Simulation summary

formula  symmetry  case  method  remark  result  measured
orthorhombic Mn3Fe2RuAs3  #38  +1.6% strain along [100], no Poisson relaxation  GGA-PBE  -  net moment 1.41 μB/atom  -
orthorhombic sodium metaniobate  #33  (001) biaxial strain, ε = -1.5%  PET-OMat-S+D3(BJ) (machine-learned potential)  -  volume 11.9 Å³/atom  unstrained NaNbO3 (Pbcm): volume 11.89 Å³/atom (diffraction)
trigonal platinum disulphide  #164  -1.5% strain along [11-20], no Poisson relaxation  MACE-MPA-0+D3(BJ) (machine-learned potential)  doubtful: it relaxed to a cell whose proportions differ from the given one's by over 8%  lowest optical phonon at the zone centre (negative if imaginary) 276.0 cm⁻¹  -
tetragonal ZnMg3O4  #99  -  DFT-LDA  -  energy of formation -2.04 eV/atom  -
cubic triiron aluminide  #225  pressure: 12 GPa  MEAM (force field)  -  volume 11.1 Å³/atom  -
tetragonal Zr2Ga3Al3  #119  -  GGA-PBEsol  -  density of states within about 0.2 eV of the Fermi level 0.254 states/eV per atom  -
trigonal TaMoS2Se2  #156  -  optB88-vdW  -  density of states at the Fermi level 0.492 states/eV per atom  -
monoclinic CuMnAs2O7  #5  -  PBE+U  -  largest spin moment on one atom 4.480 μB  -